With GGA-PBEsol, we obtain for Al1 As1 Cd1 Se1 in R3m a volume of 25 Å³/atom.
With SevenNet-l3i5 (machine-learned potential), we obtain for Cd1 Hf3 Mg2 N6 in P31m a volume of 13 Å³/atom.
With GGA-PBEsol, we obtain for Ga1 Ge1 O3 in P-31m a volume of 13 Å³/atom.
With r²SCAN, we obtain for Ag1 Al3 Ti1 in P3m1 a volume of 18 Å³/atom.
With r²SCAN, we obtain for Cd3Y4Ag in P4/mmm a volume of 25 Å³/atom.
With PET-OMat-S (machine-learned potential), we obtain for Co1 Ge2 Ir1 in Fm-3m a volume of 14 Å³/atom.
With r²SCAN, we obtain for cubic SRO a volume of 12 Å³/atom. Experiment gives SrRuO3 (Pnma) a volume of 12.08 Å³/atom (diffraction).
With PET-OMat-S (machine-learned potential), we obtain for dichromium carbide in Fddd a volume of 9 Å³/atom.